DFT results

formula, symmetry, system, theory, remark, result, lab value
Y₂AlN₃, "P-3m1, trigonal", -, DFT-PBEsol, -, density 5.556 g/cm³; mean distance to the nearest neighbour 2.281 Å; lattice constant a 3.283 Å; lattice constant c 7.902 Å; mean distance from the Y site to its 6 nearest neighbours 2.370 Å, -
YLu₂F₃Br₆, "C2/m, monoclinic", under uniaxial strain of +1% in the [001] direction, rVV10, without LO-TO splitting, highest zone-center phonon 507 cm⁻¹, -
V2Os3, I4/mmm, -, DFT-PBEsol, -, density of states within about 0.4 eV of the Fermi level 0.848 states/eV per atom; highest zone-centre vibration of the computed cell 292.1 cm⁻¹, -
Mg3Cd3Se5Te, P3m1, -, MACE-MPA-0 (machine-learned potential), -, bulk modulus 41 GPa, -
Zr₅RuAl₄, "P4/mmm, tetragonal", -, DFT-HSE06, -, calculated band gap 0.00 eV, -
SrCaCdS₃, "C2/c, monoclinic", -, MACE-MPA-0+D3(BJ) (machine-learned potential), -, bulk modulus 60 GPa, -
CoNiZnGe, "I-4m2, tetragonal", -, MVS, -, density of states within about 0.2 eV of the Fermi level 0.570 states/eV per atom; mean Fermi velocity 4.276 10⁵ m/s, -
Li₂PbGeS₄, "I-42m, tetragonal", -, PET-OMAD-S (machine-learned potential), -, volume 20.3 Å³ per atom, -
ordered PtCd₀.₅Zn₀.₅, "P4/mmm, tetragonal", -, DFT-r2SCAN, -, resistivity from phonons at 300 K (in the basal plane) 3.916 μΩ cm; resistivity from phonons at 300 K (along c) 2.734 μΩ cm; electron-phonon coupling constant λ 0.149; electrons' mean free path at 300 K 35.99 nm, -
Hf2Zr2CN3, P-3m1, -, SevenNet-0 (machine-learned potential), -, bulk modulus 254 GPa, -
Mo₃RhAl₄, "Cmmm, orthorhombic", -, DFT-PBEsol, -, lowest optical phonon at the zone centre (negative if imaginary) -76.71 cm⁻¹, -
Al₃As₂Sb, "I-4m2, tetragonal", under 6 GPa, DFT (LDA), -, calculated smallest direct gap 1.230 eV, -
ZrPt₂S₃Se₃, "P3m1, trigonal", -, HISS, -, calculated smallest direct gap 1.788 eV, -
La₄CuGa, "P4/mmm, tetragonal", -, DFT-PBEsol, -, volume 27.0 Å³ per atom, -
Hf₂Nb₂CN₃, "P-3m1, trigonal", -, DFT-r2SCAN, -, volume 11.3 Å³ per atom, -
LaPdAs, "I4₁md, tetragonal", -, DFT-PBEsol, -, volume 22.0 Å³ per atom, -
Pb₂CdSnTe₄, "R3m, rhombohedral", under uniaxial strain of -1% in the [0001] direction, SevenNet-l3i5 (machine-learned potential), -, "energy relative to the unstrained cell 0.369 meV/atom; uniaxial stress, positive in tension -0.356 GPa", -
Cs₃RbHFBr₂, "Pm, monoclinic", -, r2SCAN+D3(BJ), -, mean electronic relative permittivity 2.535; long-wavelength refractive index (mean over directions) 1.592, -
WTiS₃Te, "P3m1, trigonal", -, PBEsol+DMFT, -, largest lasting moment of a d shell in the paramagnet 0.133 μB; largest instantaneous moment of a d shell 1.462 μB; mass enhancement of the quasiparticles 1.109, -
Ba₂SiO₄ (dibarium silicate), "Fddd, orthorhombic", -, DFT (LDA), -, volume 16.6 Å³ per atom, Ba2SiO4 (Pnma): volume = 15.84 Å³/atom (diffraction)
MnTiF₆ (manganese fluorotitanate), "R-3, rhombohedral", -, MVS, -, magnetic moment 0.62 μB per atom, -
PbO (plumbous oxide), "Pmn2₁, orthorhombic", using the SnO cell parameters, evGW@r2SCAN, -, calculated band gap 2.48 eV, "unstrained PbO (α, P4/nmm): band gap = 1.96 eV (direct)"
BS, Fmm2, -, vdW-DF3-opt2, -, volume 13.8 Å³ per atom, -
Nb₆SnBi, "Pm-3, cubic", -, DFT-HSE06, -, volume 18.7 Å³ per atom, -
Ga2AlP2Bi, I-4m2, -, DFT-r2SCAN, doubtful: the gap is so narrow that the bands may be inverted, electron effective mass 0.05 electron masses, -
YMoN₃, "Pmc2₁, orthorhombic", -, DFT-HSE06, without LO-TO splitting, highest zone-center phonon 966 cm⁻¹, -
HfVAl₂, "I4/mmm, tetragonal", -, DFT-r2SCAN, -, "resistivity times mean free path, ρλ (in the basal plane) 12.84 10⁻¹⁶ Ω m²; resistivity times mean free path, ρλ (along c) 14.04 10⁻¹⁶ Ω m²", -
TaTe₄ (tantalum tetratelluride), "P4/mcc, tetragonal", under uniaxial strain of +0.8% in the [001] direction, DFT-r2SCAN, without LO-TO splitting, highest zone-center phonon 176 cm⁻¹, -
K₂Rb₂SSe, "P4mm, tetragonal", -, DFT (LDA), -, formation energy -1.05 eV per atom, -
PdTeO₃, "P2₁/m, monoclinic", -, DFT-HSE06, -, calculated band gap 2.05 eV, -
Sc₄Pt₄BiSb₃, "P-43m, cubic", -, BEEF-vdW, doubtful: the gap is so narrow that the bands may be inverted, electron effective mass 0.05 electron masses, -
CsBaP, P4/nmm, -, DFT-PBEsol, -, volume 40.6 Å³ per atom, -